Calculated properties

compound; space group; system; functional; remark; result; experimental value
cubic InN; -; -; PET-OMAD-S+D3(BJ) (machine-learned potential); -; V/N 15.2 Å³/atom; InN (P63mc): volume 15.39 Å³/atom (diffraction)
AgAlS2; P-4m2, no. 115; at 1 GPa; DFT (PBEsol); -; V/N 20.4 Å³/atom; AgAlS2 (P3m1) at ambient pressure: volume 18.14 Å³/atom (diffraction)
TaW2Ru; F-43m, no. 216; -; r2SCAN meta-GGA; -; resistivity ρ at 300 K 33.5 μΩ·cm; -
MgZrN2; R-3m, no. 166; -1% biaxial strain in the (0001) plane; PBEsol0; -; calculated bandgap 2.58 eV; -
RbKAu2C4; I4/mmm, no. 139; -; evGW0@r²SCAN; -; calculated bandgap 3.75 eV; -
YNaOS; R-3m; -; SevenNet-l3i5 (machine-learned potential); without LO-TO splitting; maximum zone-center phonon frequency (no LO-TO splitting) 548 cm-1; -
IrB; P-6m2, no. 187; -; r2SCAN meta-GGA; -; "ρ0λ within the basal plane 8.902 10⁻¹⁶ Ω m²; ρλ along the c-axis 22.07 10⁻¹⁶ Ω m²; relative total energy (P4/nmm phase taken as zero) -1.33 meV/atom"; -
GaAlS3; Cc; -; r2SCAN meta-GGA; -; V/N 22.0 Å³/atom; -
Cs3Bi3Te2SSe3; Cm; -; DFT (PBEsol); doubtful; "mean electronic dielectric constant ε∞ 9.895; static refractive index n(0) averaged over directions 3.146"; -
MgIrAgAl; F-43m; -; rev-vdW-DF2; -; bulk elastic modulus 137 GPa; -
ordered CdS0.25Se0.75; Pmn2_1, no. 31; at 6 GPa; Stillinger-Weber (force field); -; wavenumber of the lowest-lying optical phonon at the Brillouin zone centre (negative if imaginary) 79.17 cm-1; -
LaNb2Ru3; P4/mmm, no. 123; -; SevenNet-0 (machine-learned potential); without LO-TO splitting; maximum zone-center phonon frequency (no LO-TO splitting) 198 cm-1; -
Al2SSe2; Cc, no. 9; +2% biaxial strain in the (010) plane; HSE06+BSE; -; index of refraction n at a wavelength of 589 nm accounting for electron-hole attraction 2.548; -
AgCdSn; I4mm, no. 107; -; DFT (PBEsol); -; "N(E) within ~0.2 eV of EF 0.377 states/eV per atom; elastic stiffness constant C11 90.89 GPa; elastic stiffness constant C12 54.67 GPa; elastic stiffness constant C13 59.11 GPa; elastic stiffness constant C33 95.01 GPa; elastic stiffness constant C44 -0.48 GPa"; -
V2AgPd5; I4/mmm, no. 139; -; DFT-LDA; not the ground state; net magnetization 0.42 μB per atom; -
RuPtAgAl3; Amm2, no. 38; -; DFT (PBEsol); -; "N(E) within ~0.2 eV of EF 0.488 states/eV per atom; shear modulus (VRH average) 55.68 GPa; VRH Young's modulus 149.2 GPa; orientationally averaged unscreened plasma frequency 4.365 eV; direction-averaged ρλ 12.54 10⁻¹⁶ Ω m²; Poisson's ratio from the Hill-averaged bulk and shear moduli 0.340"; -